Computed values

* β-divanadium hydride (C2/m), (001) in-plane biaxial strain of +3%: DFT (PBEsol) density of states N(E) averaged over approximately EF ± 0.2 eV 0.702 states/eV per atom, mean Fermi velocity ⟨vF⟩ 3.435 10⁵ m/s
* YH2F (P4/mmm): DFT (r2SCAN) calculated E_gap 2.96 eV
* rock-salt AgBr (Fm-3m), +1% biaxial strain in the (111) plane, other dimensions held: DFT (PBEsol) (remark: without LO-TO splitting) top zone-centre optical mode 81 cm⁻¹ [observed: unstrained AgBr (Fm-3m): highest zone-centre phonon = 85 cm⁻¹ (25 K, far-infrared reflection)]
* IrS2 (Pnnm): revPBE density of states N(E) averaged over approximately EF ± 0.2 eV 0.866 states/eV per atom
* Cu2MnGaSe4 (I-4), under uniaxial strain of +1% in the [001] direction, other dimensions fixed: DFT (LDA) density of states N(E) averaged over approximately EF ± 0.2 eV 0.314 states/eV per atom, spin polarization near the Fermi level 99.84 %, maximum spin magnetic moment on a single atom 4.229 Bohr magnetons
* LuYAl2O6 (Fm-3m): HSE06@PBE calculated E_gap 4.81 eV
* MnSnNP (P3m1), -0.5% uniaxial strain parallel to [1-100]: DFT (PBE) density of states N(E) averaged over approximately EF ± 0.2 eV 0.497 states/eV per atom, mean Fermi velocity ⟨vF⟩ 3.205 10⁵ m/s, spin polarization near the Fermi level -21.67 %, maximum spin magnetic moment on a single atom 2.457 Bohr magnetons
* RuNbO4 (Cmmm): PW91 net spin moment 0.16 μ_B/atom
* In3Ga5Se6S2 (P3m1), (0001) in-plane biaxial strain of +2%: PET-OMAD-S+D3(BJ) (machine-learned potential) E_strain 5.997 meV atom⁻¹, mean biaxial stress (tension positive) 1.941 GPa
* SrGeP2 (P3m1): DFT (PBEsol) calculated E_gap 0.00 eV
* Cs2SnPCl (P-6m2): DFT (PBEsol) E_f -0.76 eV atom⁻¹
* spinel cobalt ferrite (Fd-3m): optB88-vdW density of states N(E) averaged over approximately EF ± 0.4 eV 0.941 states/eV per atom, spin polarization near the Fermi level -15.64 %, maximum spin magnetic moment on a single atom 3.337 Bohr magnetons
* CaIrO3-type sodium nickel fluoride: DFT (r2SCAN) (remark: doubtful: it includes the strain energy of another functional's geometry) E_f -2.58 eV atom⁻¹
* In2GaP2Bi (P3m1): DFT (r2SCAN) lattice parameter a 4.273 Å, c 10.48 Å, calculated density 5.716 g/cm3, average nearest-neighbour interatomic distance 2.520 Å, shortest In nearest-neighbour distance 2.568 Å, maximum distance from In to its first-shell neighbors 2.908 Å
* B2 NiMn (Pm-3m), (001) in-plane biaxial strain of +1%: DFT (LDA) net spin moment 2.17 μ_B/atom
* W2S3Te (Pmc21), under uniaxial strain of -3.6% in the [100] direction, other dimensions fixed: PBE+D3(BJ) calculated E_gap 0.81 eV